Calculated properties

Experiment gives the (110) surface of ZnSe (F-43m) an electron affinity of 4.12 eV ((110) face, photoemission ionisation energy minus band gap). PBEsol+D3(BJ) predicts that zincblende zinc selenide(110) (space group F-43m) (18.3 Å thin film) has an electron affinity of 4.28 eV.
r²SCAN+rVV10 predicts that the (110) surface of ZrSiO4 (space group I41/amd) (9.4 Å film) has an electron affinity of 3.44 eV.
HSE06@PBE predicts that the (010) surface of LiSbSe2 (space group Cm) (8.4 Å film) has an electron affinity of 4.51 eV.
Measurements on SiO2 (phase not stated) find an electron affinity of 0.9 eV. DFT-r2SCAN gives alpha-quartz silica(0001) (9.1 Å thin film) an electron affinity of 4.39 eV.
vdW-DF gives the point defect Te_Se in a sheet of In3AlGa2S3Se3 (1 out of 9) (remark: doubtful) an electron affinity of 3.98 eV.
HSE06@PBE gives a two-dimensional crystal of bismoclite (bismuth oxychloride) (1 monolayer) an electron affinity of 4.39 eV.
HSE06@PBE gives a sheet of In2SeS (space group P63mc) (1 layer) (remark: doubtful) an electron affinity of 4.28 eV.
HSE06@PBE gives Al5P4As(100) (space group I-4) (4.4 Å thin film) an electron affinity of 4.87 eV.
DFT-HSE06 gives wurtzite lithium bromide(10-10) (14.3 Å thin film) an electron affinity of 1.82 eV.
DFT-PBE gives InGa2N3(010) (space group Imm2) (15.0 Å thin film) an electron affinity of 5.04 eV.
Experiment gives TiO2 (rutile, P42/mnm) an electron affinity of 3.9 eV (approximate). DFT-PBE gives rutile titanium dioxide(110) (space group P42/mnm) (6.4 Å thin film) an electron affinity of 4.99 eV.
revPBE gives a two-dimensional crystal of HfSSe (space group P3m1) (4L) (remark: doubtful) an electron affinity of 4.98 eV.